{"formula": "TcAl₂", "sg": "P6₄22, #181", "xc": "r²SCAN", "V/N [Å³ per atom]": 14.2}
{"formula": "Sr₂Cu₂O₅", "sg": "P4/mmm, #123", "xc": "r²SCAN", "V/N [Å³ per atom]": 12.4}
{"formula": "Ta₃W₂Si₃C", "sg": "P6₃/mcm, #193", "xc": "PBE", "V/N [Å³ per atom]": 14.2}
{"formula": "KSrCl₃", "sg": "Pnma, #62", "xc": "r2SCAN+rVV10", "V/N [Å³ per atom]": 30.9}
{"formula": "CsTiI₃", "sg": "P6₃/mmc, #194", "xc": "r2SCAN+rVV10", "V/N [Å³ per atom]": 38.8}
{"formula": "NiZr₂S₄", "sg": "C2/m, #12", "case": "no spin", "xc": "r2SCAN+rVV10", "V/N [Å³ per atom]": 19.4}
{"formula": "VO", "sg": "P63/mmc", "xc": "HSE06+D3", "V/N [Å³ per atom]": 9.4, "measured": "VO (Fm-3m): volume 8.57 Å³/atom (diffraction)"}
{"formula": "CsAuPb₄", "sg": "I4/mcm, #140", "xc": "r²SCAN", "V/N [Å³ per atom]": 38.8}
{"formula": "TiRe2Co3P3", "sg": "Amm2", "xc": "r²SCAN", "V/N [Å³ per atom]": 11.8}
{"formula": "VFe", "sg": "Pm3̄m, #221", "xc": "r²SCAN", "V/N [Å³ per atom]": 12.6, "measured": "volume 12.32 Å³/atom (diffraction)"}
{"formula": "Lu₂CTe", "sg": "R3̄m, #166", "xc": "r²SCAN", "V/N [Å³ per atom]": 20.6}
{"formula": "OsSi2P4", "sg": "Pmn21", "xc": "r²SCAN", "V/N [Å³ per atom]": 16.6}
{"formula": "GdYSeS", "sg": "R3m, #160", "xc": "r²SCAN", "V/N [Å³ per atom]": 22.9}
{"formula": "Be3H4Cl2", "sg": "P1", "xc": "HSE06", "V/N [Å³ per atom]": 14.0}
{"formula": "CuMg₂InSe₄", "sg": "Pmn2₁, #31", "xc": "r²SCAN", "V/N [Å³ per atom]": 25.5}
{"formula": "brownmillerite Ca₂MnGaO₅", "sg": "Ima2, #46", "xc": "r²SCAN", "V/N [Å³ per atom]": 12.2}
{"formula": "SiO₂ (silicon dioxide)", "sg": "I4̄m2, #119", "xc": "r²SCAN", "V/N [Å³ per atom]": 20.9, "measured": "SiO2 (P3221): volume 12.56 Å³/atom (diffraction)"}
{"formula": "Fe5Be2Si3", "sg": "R-3m", "xc": "r²SCAN", "V/N [Å³ per atom]": 9.7}
{"formula": "CuAlO₂ (cuprous aluminate)", "sg": "P4₂/mmc, #131", "xc": "r²SCAN", "V/N [Å³ per atom]": 12.5, "measured": "CuAlO2 (R-3m): volume 10.04 Å³/atom (diffraction)"}
{"formula": "Zr₂BeC₂", "sg": "R3m, #160", "xc": "r²SCAN", "V/N [Å³ per atom]": 11.5}
{"formula": "U₃Sb₂As₃", "sg": "I4/mmm, #139", "xc": "r2SCAN+rVV10", "V/N [Å³ per atom]": 24.9}
{"formula": "CsMnCl3", "sg": "Pm-3m", "xc": "PBE", "V/N [Å³ per atom]": 27.0, "measured": "CsMnCl3 (R3m): volume 28.11 Å³/atom (diffraction)"}
{"formula": "HfIr₂B₂", "sg": "Cc, #9", "xc": "r²SCAN", "V/N [Å³ per atom]": 12.0}
{"formula": "Li₆NI₂Br", "sg": "I4/m, #87", "xc": "r²SCAN", "V/N [Å³ per atom]": 19.8}